DFT results

RhPd (P4/mmm); LDA; cell volume per atom: 13.7 Å³/atom
ordered Mg0.4Cd0.6S (R3m); MS1; cell volume per atom: 24.6 Å³/atom
PtGe2 (Pnnm), +3.6% uniaxial strain along [001]; r2SCAN; cell volume per atom: 18.0 Å³/atom [experimental value: unstrained PtGe2 (Pnnm): volume 17.39 Å³/atom (diffraction)]
NbMoRh2Al4 (P-4m2); LDA; cell volume per atom: 14.5 Å³/atom
GaBr (C2/m); rVV10; cell volume per atom: 32.2 Å³/atom
Sc2HfO2 (Immm); OFR2; cell volume per atom: 13.3 Å³/atom
TiGeO4 (I-4m2), -3% biaxial strain in the (001) plane; rigid-ion Morse (force field); cell volume per atom: 10.7 Å³/atom
NbRuNiAl (I-4m2), at 8 GPa; r2SCAN; cell volume per atom: 13.5 Å³/atom